{"compound": "RuTeSe", "space_group": "Pmn21", "method": "DFT-HSE06", "calculated band gap [eV]": 1.23}
{"compound": "magnesite (MgCO3)", "space_group": "R-3c", "method": "r2SCAN+D3(BJ)-ATM", "ε(0)": 6.4, "observed": "static permittivity 8.1 (291 K, at 0.2 MHz)"}
{"compound": "ordered Ga0.5Al1.5O3", "space_group": "R3", "method": "HSE06@PBE", "calculated band gap [eV]": 6.31, "observed": "Ga0.5Al1.5O3 (alloy, R-3c): band gap 7.88 eV (film, XPS energy-loss onset)"}
{"compound": "GeSi2C2", "space_group": "R3m", "method": "PW91", "remark": "doubtful: it includes the strain energy of another functional's geometry", "enthalpy of formation [eV per atom]": 0.25}
{"compound": "α-caesium lead bromide", "system": "shear strain of +3.6% between the [110] and [001] directions", "method": "DFT-PBE", "energy relative to the unstrained structure [meV per atom]": 0.728, "shearing stress (τ) [GPa]": 0.159}
{"compound": "Ba3Ti2PbO9", "space_group": "Cmmm", "method": "WC", "hole eff. mass (directional harmonic avg.) [m_0]": 1.330}
{"compound": "24R-SiC", "space_group": "R3m", "system": "-1.5% biaxial strain in the (0001) plane", "method": "DFT-PBEsol", "hole eff. mass (directional harmonic avg.) [m_0]": 0.721, "energy relative to the unstrained structure [meV per atom]": 9.025, "average in-plane normal stress (+ tensile, − compressive) [GPa]": -9.497, "observed": "unstrained SiC (α, P63mc): hole mass 1 m_e (weighted average)"}
{"compound": "CuVCl2F", "space_group": "C2/m", "system": "under 1.5 GPa", "method": "revTPSS", "net magnetization [Bohr magnetons per atom]": 0.00}
{"compound": "NbHf2TiO8", "space_group": "Pmmm", "system": "ε_biax = -1.2% in the (100) plane", "method": "SCAN", "maximum spin magnetic moment on a single atom [Bohr magnetons]": 0.414}
{"compound": "PtS2 (platinum disulphide)", "space_group": "P-3m1", "system": "+0.8% strain applied along the [1-100] axis", "method": "GFN1-xTB (tight binding)", "energy relative to the unstrained structure [meV per atom]": -190.0, "uniaxial stress (tension positive) [GPa]": -3.162}
{"compound": "ordered W0.25Mo0.75Te2", "space_group": "Pmm2", "system": "ε_biax = +0.8% in the (010) plane", "method": "HSE06@PBE", "calculated minimum direct energy gap [eV]": 1.314}
{"compound": "MoZrN2", "space_group": "P4/mmm", "method": "DFT-PBEsol", "bulk modulus B0 [GPa]": 306}